According to rSCAN, AlB2N3 in Imm2 (at 4 GPa) has a volume of 7.1 Å³/atom.
At the HSE06 level, Mg2ZrLi in P4/mmm shows a density of states within about 0.2 eV of the Fermi energy of 0.621 states/eV per atom and an average Fermi velocity of 4.921 10⁵ m/s.
According to GFN1-xTB (tight binding), rock-salt TiC in Fm-3m (-1% uniaxial strain along [111]) has a volume of 9.8 Å³/atom. As measured, unstrained TiC (Fm-3m) has a volume of 10.13 Å³/atom (diffraction).
At the AFQMC level, InAl3P3Sb in P3m1 shows an atomisation energy per atom of 3.831 eV/atom.
At the BLYP level, Zr2Ta2CoIrSi4 in C222 (remark: doubtful: it includes the strain energy of another functional's geometry) shows an E_f of -0.31 eV/atom.
According to r²SCAN, K2Ba2GaBO6 in Cm has a maximum zone-centre vibrational frequency of the computational cell of 1212 1/cm.
According to PBEsol+D3(BJ)-ATM, ZnRh2In in Fm-3m (using the LiRh2In cell parameters) (remark: without LO-TO splitting) has a highest phonon wavenumber at q = 0 (without LO–TO splitting) of 230 1/cm.
At the LDA level, NaAlPb2O6 in R3 shows a volume of 11.8 Å³/atom.
According to HISS, BaAu2P4 in Fddd ((010) plane strained biaxially by +1%) has a volume of 23.5 Å³/atom. When unstrained BaAu2P4 (Fddd) is measured, the volume is 22.54 Å³/atom (293 K, diffraction).
At the r²SCAN level, TiGeSi in C2/m (on the lattice of MoGeSi) shows a density of states within about 0.2 eV of the Fermi energy of 0.769 states/eV per atom and a ρ_0λ averaged over transport directions of 7.850 10⁻¹⁶ Ω m².
At the optB88-vdW level, Zn2GeSiSb3As in P1 (remark: doubtful: the gap is so narrow that the bands may be crossed or inverted) shows a theoretical E_g (direct) of 0.062 eV.
According to r²SCAN, KAgF6 in R-3m (at 1.5 GPa) (remark: doubtful: two programs disagree under PBEsol) has a softest optical mode frequency at q = 0 (negative if unstable) of -61.72 1/cm.
At the r2SCAN+D3(BJ) level, vanadium ditelluride in P-3m1 (shear strain of +2.4% between the [1-100] and [0001] directions) (remark: doubtful: the cells may be in different spin or electronic states, so their differences needn't come from the stated change) shows a softest optical mode frequency at q = 0 (negative if unstable) of 80.33 1/cm.
According to PBEsol, AgTlSe in Pnma ((010) plane strained biaxially by -2.4%) has a volume of 23.0 Å³/atom. When unstrained AgTlSe (Pnma) is measured, the volume is 25.11 Å³/atom (diffraction).
According to HSE06, HgNi in Pm-3m ((001) plane strained biaxially by -0.75%) has a volume of 15.1 Å³/atom. Measurements on unstrained HgNi (P4/mmm) find a volume of 13.98 Å³/atom (diffraction).
At the HSE06 level, ordered ScAl0.5Ga0.5 in Fm-3m shows a bulk modulus B of 79 GPa.
At the HSE06+D3 level, InGa3Te3S in P3m1 (-1% biaxial strain in the (0001) plane) shows a softest optical mode frequency at q = 0 (negative if unstable) of 14.64 1/cm.
According to HSE06, anatase (titanium dioxide) (uniaxial [001] strain of -0.8%) has a volume of 11.3 Å³/atom. When unstrained TiO2 (I41/amd) is measured, the volume is 11.35 Å³/atom (298 K, diffraction).
At the PBEsol level, TiCu2Pt in P4mm shows a Debye temperature Θ_D from the average sound velocity of 322.0 K.
At the PBEsol level, Y2Si3Al3 in Pmmm (using the Y2Ga3Al3 cell parameters) shows a density of states within about 0.2 eV of the Fermi energy of 0.465 states/eV per atom.
According to PET-OMAD-S (machine-learned potential), Pb3CdTe4 in C2/m (remark: without LO-TO splitting) has a highest phonon wavenumber at q = 0 (without LO–TO splitting) of 111 1/cm.
According to PBEsol, Sc4TiVNi6 in C2/m (at 10 GPa) has a density of states within about 0.4 eV of the Fermi energy of 0.869 states/eV per atom.
At the r²SCAN level, ScAl2N3 in I-4m2 (uniaxial [100] strain of -0.75%) (remark: without LO-TO splitting) shows a highest phonon wavenumber at q = 0 (without LO–TO splitting) of 770 1/cm.
At the PBEsol level, RhPd2Sn in P4/mmm shows a softest optical mode frequency at q = 0 (negative if unstable) of 115.8 1/cm.